DFT results

compound & space group & case & experimental value & method & result \\
\hline
Sn$_{2}$Ge$_{5}$Si$_{9}$ & #1 & Sb$_{\mathrm{Sn}}$ defect (next to 2 Ge and 2 Si), on 1 of 4 sublattice sites & - & mBJ & computed widest gap near the Fermi level 0.877 eV; computed gap between filled and empty levels 0.000 eV \\
WCo3 & I4/mmm & - & WCo3 (P63/mmc): volume 11.69 Å³/atom (diffraction) & GGA-PBEsol & volume 11.2 Å³/atom \\